Calculated properties

Within r2SCAN, TiMoN2 (P63/mmc) (-3% biaxial strain in the (0001) plane) is found to have a DOS near EF (about ±0.2 eV) of 0.558 states/eV per atom, an elastic strain energy of 40.67 meV per atom and an average of the two in-plane principal stresses (tension taken as positive) of -23.44 GPa.
Pb2ZrTiO6 (Amm2) (-2% uniaxial strain along [100]) was studied in PBEsol (remark: doubtful), where its electron effective mass m* equals 0.48 m₀.
cubic B₄SbP₃ (No. 215) was studied in GLLB-SC, where its theoretical bandgap equals 1.37 eV.
monoclinic TiMoN (No. 14) was studied in PW91, where its DOS near EF (about ±0.4 eV) equals 0.664 states/eV per atom.
fluorite-type PtSn₂ was studied in revPBE, where its lowest zone-center optical phonon frequency (negative if imaginary) equals 125.4 cm-1.
Within revTPSS, Ru4Ge3C (R3) (remark: doubtful: the gap is so narrow that the bands may be crossed or inverted) is found to have a theoretical bandgap of 0.02 eV.
Within SevenNet-l3i5 (machine-learned potential), BaTiGe (P4/nmm) (+1.6% biaxial strain in the (001) plane) is found to have an elastic strain energy of 2.192 meV per atom and an average of the two in-plane principal stresses (tension taken as positive) of 0.674 GPa.
Ti2N2O (Cmc21) was studied in PBEsol, where its lowest zone-center optical phonon frequency (negative if imaginary) equals 106.8 cm-1, its one-third of the trace of the high-frequency dielectric tensor equals 6.026 and its n_avg (long-wavelength limit, mean over directions) equals 2.455.
Within HSE06@PBE, monoclinic GaAl₂BP₄ (No. 6) (+2% equibiaxial strain in (001), other strain components zero) is found to have a theoretical bandgap of 1.65 eV.
Within PBEsol, fluorite CaF₂ is found to have a lattice parameter a of 5.427 Å, a ρ of 3.245 g/cm3, a mean NN distance of 2.350 Å, a minimum distance from F to its nearest neighbors of 2.350 Å and a maximum first-shell bond length around fluorine of 2.350 Å. In the lab, it shows a = 5.463 Å (fluorite) and a density of 3.18 g/cm³ (cubic, 293 K).
orthorhombic Ta₅NbC₆ (No. 47) ((001) biaxial strain, ε = -3%) was studied in PBE, where its volume equals 10.8 Å³/atom.
Within PBE, orthorhombic LiNbO₃ (No. 63) is found to have a volume of 14.3 Å³/atom. In experiments on LiNbO3 (R3c), the volume is 10.55 Å³/atom (diffraction).
tetragonal Sr₂HfPbO₆ (No. 87) was studied in MACE-MPA-0 (machine-learned potential), where its lowest zone-center optical phonon frequency (negative if imaginary) equals -100.3 cm-1.
tetragonal Ba₂SbI (No. 123) ((001) biaxial strain, ε = +2.4%) was studied in revPBE+D3(BJ) (remark: doubtful), where its DOS near EF (about ±0.2 eV) equals 0.067 states/eV per atom.
TaNbO5 (P21/m) (-2.4% uniaxial strain along [010]) was studied in PBE (remark: doubtful), where its electron effective mass m* equals 0.83 m₀.
orthorhombic RuVO₄ (No. 65) was studied in PBE, where its DOS near EF (about ±0.2 eV) equals 0.575 states/eV per atom.
Within PBE, zinc-blende GaAs ((001) biaxial strain, ε = +0.75%) (remark: doubtful: the gap is so narrow that the bands may be crossed or inverted) is found to have a theoretical bandgap of 0.04 eV. Experiment gives unstrained GaAs (F-43m) a band gap of 1.42 eV (300 K, bulk).
trigonal ZrSiGe₂ (No. 156) was studied in PBEsol, where its volume equals 24.2 Å³/atom.
tetragonal Ag₂NiSn (No. 129) was studied in r2SCAN (remark: doubtful: it includes the strain energy of another functional's geometry), where its ΔHf equals 0.01 eV atom⁻¹.
Within PBE, rhombohedral CoB₁₂C₂ (No. 166) is found to have a ΔHf of 0.08 eV atom⁻¹.
Within MACE-MPA-0 (machine-learned potential), cubic Li₆ZnCl₈ (No. 225) is found to have a volume of 18.5 Å³/atom.
Ba3Mo2O7 (I4/mmm) (-2% biaxial strain in the (110) plane) was studied in PET-OMAD-S (machine-learned potential), where its elastic strain energy equals 8.970 meV per atom and its average of the two in-plane principal stresses (tension taken as positive) equals -5.175 GPa.
rock-salt SnTe (No. 225) was studied in PW91, where its volume equals 32.6 Å³/atom. Experimentally, SnTe (Fm-3m) has a volume of 31.11 Å³/atom (diffraction).
Within LDA, monoclinic ordered Zr₀.₅Ti₀.₅Se₂ (No. 10) ((100) biaxial strain, ε = +3%) is found to have an elastic strain energy of 16.28 meV per atom and an average of the two in-plane principal stresses (tension taken as positive) of 3.836 GPa.
Within PBE, Rb4CuPBr3 (P-6m2) (at 0.5 GPa) is found to have a volume of 40.7 Å³/atom.
Within SevenNet-l3i5 (machine-learned potential), cubic K₂TiCl₆ (No. 225) is found to have a volume of 28.0 Å³/atom. In the lab, K2TiCl6 (Fm-3m) shows a volume of 26.08 Å³/atom (diffraction).
A two-dimensional structure of ZrSnS₂Se₂ (biaxially strained in plane by -1%) was studied in PBE, where its theoretical bandgap equals 0.00 eV.
orthorhombic W₂MoSi₆ (No. 21) was studied in r2SCAN, where its incompressibility equals 232 GPa.
Within PBEsol, WTeMo2O12 (P4) is found to have a volume of 13.2 Å³/atom.
Within PBE0@PBE, a two-dimensional structure of ordered InSe₀.₅S₀.₅ (remark: doubtful) is found to have an ionization potential of 7.15 eV.
orthorhombic RuCuAl₄ (No. 65) was studied in LDA, where its lattice parameter a equals 4.401 Å, its b lattice parameter equals 8.318 Å, its unit-cell edge length c equals 4.463 Å, its ρ equals 5.540 g/cm3, its mean NN distance equals 2.561 Å and its minimum distance from Cu to its nearest neighbors equals 2.545 Å.
Within PBE, CdMg3O4 (Cm) is found to have a theoretical minimum direct band gap of 1.983 eV.